Task: estimate the HISS result for a (101̄0) slab of rhombohedral AuRh₄Ti₃ [#166] (3.8 Å slab).
Answer: calculated band gap 0.00 eV

Task: estimate the TM result for a (112̄0) slab of trigonal As₂K₂PbSn [#156] (8.4 Å slab).
Answer: calculated band gap 0.65 eV

Q: What does HSE06 give for a (110) surface slab of InPd₂Zr (with a thickness of about 7 Å)?
A: The calculated band gap is 0.00 eV.

Q: What does HSE06 give for tetragonal BaCa₂Mg [#123]?
A: The calculated band gap is 0.00 eV.

Task: estimate the PBEsol+DMFT result for a (010) surface slab of B₂LaRu₂ (with a thickness of about 9 Å).
Answer: calculated band gap 0.00 eV

Task: estimate the HSE06@PBE result for the (11-20) surface of CdHgS2 [R3m] (6.2 Å film).
Answer: calculated band gap 2.14 eV

Task: estimate the PBEsol result for cubic Co₈Mn₄TaV₃ [#221].
Answer: calculated band gap 0.00 eV

Task: estimate the HSE06 result for a (110) slab of tetragonal Hf₂PdPt₃ [#99] (9.7 Å slab).
Answer: calculated band gap 0.00 eV

Q: What does PBEsol+DMFT give for a (111) surface slab of CoPt₃ (ca. 11 Å thick, outermost cobalt exchanged for titanium)?
A: The calculated band gap is 0.00 eV.

Q: What does HSE06 give for monoclinic ordered Mn₈Si₀.₅Ge₀.₅ [#12]?
A: The calculated band gap is 0.00 eV.

In experiments on CdS0.8Te0.2 (alloy, wurtzite, P63mc), the optical gap is 2.0 eV (film, direct allowed transition, optical transmission).
Task: estimate the PBEsol result for the (100) surface of Cd5S4Te [I-4m2] (8.5 Å film).
Answer: calculated band gap 1.02 eV

Q: What does B3PW91 give for Sn3GeSe4S4 [P1]?
A: The calculated band gap is 2.76 eV.

Task: estimate the SCAN+rVV10 result for a (110) slab of tetragonal CdSe₅Sn₄ [#139] (11.8 Å slab).
Answer: calculated band gap 0.59 eV

Q: What does HSEsol give for a (0001) surface slab of Co₃Nb (ca. 14 Å thick, outermost cobalt exchanged for iridium)?
A: The calculated band gap is 0.00 eV.

Q: What does PBEsol give for a (111) slab of cubic K₂Po [#225] (9.6 Å slab)?
A: The calculated band gap is 1.72 eV.

Q: What does HSEsol+SOC give for a (110) slab of tetragonal GaIr₂W [#123] (6.0 Å slab)?
A: The calculated band gap is 0.00 eV.

Q: What does PBEsol+D3 give for a (010) slab of monoclinic ordered Ga₀.₅Al₀.₅N [#8] (7.9 Å slab)?
A: The calculated band gap is 2.22 eV.

Task: estimate the r2SCAN+D3(BJ)-ATM+SOC result for orthorhombic ordered Ta₀.₅Nb₁.₅Ru [#38].
Answer: calculated band gap 0.00 eV

Q: What does HSE06 give for triclinic ordered FeAsTe₀.₂₅Se₀.₇₅ [#1]?
A: The calculated band gap is 1.75 eV.

Task: estimate the HSE06 result for monoclinic ordered Ba₂.₅Sr₀.₅Pd₂Cd₂ [#12].
Answer: calculated band gap 0.00 eV

Q: What does HSE06 give for a (0001) surface slab of ordered GaP₀.₅As₀.₅ (with a thickness of about 13 Å)?
A: The calculated band gap is 0.00 eV.

When Zn0.75Mg0.25S (alloy, P63mc) is measured, the band gap is 3.95 eV (film, 300 K, optical transmission).
Q: What does HISS give for the (010) surface of MgZn3S4 [Cm] (3.8 Å film)?
A: The calculated band gap is 4.78 eV.

Task: estimate the BEEF-vdW result for a (001) slab of monoclinic CrRu₂ [#12] (12.0 Å slab).
Answer: calculated band gap 0.00 eV

Q: What does HSE06+D3(BJ) give for an atomically thin sheet of monoclinic Hf₂S₁₀Sn₂Zr [#8] (1-layer)?
A: The calculated band gap is 1.71 eV.

Task: estimate the HISS+SOC result for the (010) surface of Be2HgZnSe4 [Cm] (5.8 Å film).
Answer: calculated band gap 3.07 eV

Q: What does PBEsol+DMFT give for a (001) slab of orthorhombic MnSbTi [#62] (11.7 Å slab)?
A: The calculated band gap is 0.00 eV.

Task: estimate the HSE06 result for Ba8S7O [P-3m1].
Answer: calculated band gap 2.76 eV

Q: What does PBEsol give for tetragonal Mo₄TaW₄ [#139]?
A: The calculated band gap is 0.00 eV.

Q: What does MS-PBEl give for the (100) surface of IrIn [C2/m] (6.5 Å film)?
A: The calculated band gap is 0.00 eV.

Q: What does HSE06 give for a (0001) slab of rhombohedral As₃Bi [#166] (11.0 Å slab)?
A: The calculated band gap is 0.00 eV.

Q: What does HISS give for tetragonal AuBi₂Ca [#129]?
A: The calculated band gap is 0.00 eV.

In the lab, Mg3Bi2 (amorphous) shows a band gap of 0.15 eV (film).
Q: What does MS-PBEl give for the (0001) surface of Mg3Bi2 [R-3c] (8.6 Å film)?
A: The calculated band gap is 0.93 eV.